1. Rb3Ti3O(PO4)3(P2O7) (space group Pca21): revPBE+D3 calculated band gap 2.71 eV [experiment: band gap = 3.54 eV (orthorhombic, UV-Vis diffuse reflectance)]
2. Pb5Ge3O11 (space group P3): HSEsol calculated band gap 3.51 eV [experiment: band gap = 3.2 eV (single crystal, approximate)]
3. zincospiroffite (Zn2Te3O8): PBE+D3 calculated band gap 3.26 eV [experiment: band gap = 3.75 eV (single crystal, optical absorption)]
4. LiBaB9O15 (space group R-3c): vdW-DF2 calculated band gap 5.19 eV
5. β-NaFeO2-type LiGaS2, at the r2SCAN geometry: CAM-B3LYP calculated band gap 7.02 eV [experiment: band gap = 4.15 eV (orthorhombic Pna21, single crystal, optical absorption)]
6. EuIn2As2 (space group P63/mmc): HSE06 calculated band gap 0.00 eV [experiment: EuIn2As2 (P63/mmc): band gap = 0.1 eV (doped, infrared interband onset)]
7. Na3VB6O13 (space group P212121), at the r2SCAN geometry: an optimally tuned hybrid calculated band gap 6.61 eV
8. Cs2CO3 (space group P21/c): B3LYP (remark: it relaxed far from the starting structure) calculated band gap 4.84 eV
9. orthorhombic PbBr2, using the r2SCAN-rVV10 relaxed structure: DD-RSH-CAM with spin-orbit coupling calculated band gap 4.05 eV [experiment: optical gap = 3.93 eV (8 K, two-photon excitation spectroscopy)]
10. 2H-MoSe2, using the r2SCAN-rVV10 relaxed structure: r2SCANh calculated band gap 1.45 eV [experiment: band gap = 1.1 eV (2H, bulk, indirect)]
11. Sb2O5 (space group C2/c): BEEF-vdW calculated band gap 0.53 eV [experiment: Sb2O5 (phase not stated): band gap = 3.0 eV (anodic passive film on the metal)]
12. K3B6O10Cl (space group R3m), at the r2SCAN geometry: B3LYP calculated band gap 7.22 eV